| Crystal | Symmetry | Theory | Volume [Å³/atom] | lab value |
|---|---|---|---|---|
| cubic HgPb3S4 | Pm-3m | DFT-PBEsol | 24.4 | - |
| rock-salt scandium monoarsenide | - | DFT-r2SCAN | 20.5 | volume = 20.39 Å³/atom (diffraction) |
| hcp Ni | P63/mmc | MEAM (force field) | 10.9 | Ni (Fm-3m): volume = 10.94 Å³/atom (diffraction) |
| tetragonal ScInN2 | P-4m2 | DFT (LDA) | 14.6 | - |
| tetragonal BST 50/50 | I4mm | PET-MAD-S 1.6+D3(BJ) (machine-learned potential) | 12.3 | - |
| monoclinic HfTiN2BrCl | Pm | optB88-vdW | 18.9 | - |
| Mg2ZnO3 | C2/m | SevenNet-l3i5 (machine-learned potential) | 9.8 | - |
| B2 nickel monoaluminide | - | DFT-PBEsol | 11.7 | volume = 11.96 Å³/atom (diffraction) |